Simulation summary

CsKAg3Te4 in I4/mmm, no spin; r2SCAN+rVV10; theoretical VBM–CBM gap: 0.00 eV
orthorhombic CuCa<sub>2</sub>Si<sub>3</sub> in Fmmm, No. 69; GGA-PBE; crystal density: 3.09 g/cm3; formation energy with respect to competing phases: -62 meV per atom; cohesion energy: 4.01 eV atom⁻¹; electronic density of states at the Fermi level N(E<sub>F</sub>): 0.16 per eV per atom
Cs2UO2Br4 in P21/c; r²SCAN; crystal density: 4.55 g/cm3; formation energy with respect to competing phases: -70 meV per atom; cohesion energy: 4.29 eV atom⁻¹
orthorhombic MgCu<sub>2</sub>O<sub>4</sub> in Imma, No. 74; r²SCAN; largest atomic magnetic moment: 0.99 μ_B; magnetization: 0.63 T; modulus of the electron spin polarization P(E<sub>F</sub>): 2 %; lowest energy among non-FM spin configurations, referenced to FM: 21 meV per magnetic atom
triclinic Rb<sub>2</sub>AsTe<sub>3</sub> in P-1, No. 2; r2SCAN+rVV10; first-step gravimetric O<sub>2</sub> capacity: 4.1 %
Bi2O2Se in I4/mmm; r2SCAN+rVV10; ΔE<sub>f</sub>: -1.11 eV atom⁻¹; vs experimental value: formation enthalpy = -438 kJ/mol (give or take 0.035, at 298 K, from decomposition pressures)
orthorhombic CoSiSb in Pmn2<sub>1</sub>, No. 31, ISPIN = 1; r²SCAN; mean atomic volume: 16.6 Å³/atom
triclinic MnCs<sub>5</sub>O<sub>4</sub> in P-1, No. 2; r²SCAN; largest atomic magnetic moment: 2.98 μ_B; magnetization: 0.00 T; lowest energy among non-FM spin configurations, referenced to FM: -36.2 meV per magnetic atom
orthorhombic GaVTa in Cmcm, No. 63; r²SCAN; mean atomic volume: 15.1 Å³/atom
cubic CdHgNa<sub>2</sub> in F-43m, No. 216; r²SCAN; mean atomic volume: 23.5 Å³/atom
rhombohedral MnBaCl<sub>6</sub> in R-3, No. 148; GGA-PBE; mean atomic volume: 28.2 Å³/atom
monoclinic Zn<sub>7</sub>Ni<sub>9</sub>B<sub>4</sub> in Pm, No. 6; r²SCAN; magnetization M: 0.00 μB per atom
hexagonal OsRb<sub>2</sub>O<sub>3</sub> in P6<sub>3</sub>/m, No. 176; r²SCAN; magnetization M: 0.00 μB per atom
orthorhombic Co<sub>3</sub>Y<sub>2</sub>Ge<sub>5</sub> in Ibam, No. 72; r²SCAN; crystal density: 7.40 g/cm3; formation energy with respect to competing phases: 0 meV per atom; cohesion energy: 4.71 eV atom⁻¹; electronic density of states at the Fermi level N(E<sub>F</sub>): 0.47 per eV per atom
tetragonal Ta<sub>2</sub>EuK<sub>2</sub>O<sub>7</sub> in I4/mmm, No. 139; r2SCAN+U, with Eu²⁺ and U = 5 eV; r2SCAN+U energy of the lowest unoccupied 4f state: 12.7 eV; position of the highest occupied 4f level (r2SCAN+U): 1.8 eV
orthorhombic MgTeO<sub>3</sub> in Pnma, No. 62; GGA-PBE; ΔE<sub>f</sub>: -1.68 eV atom⁻¹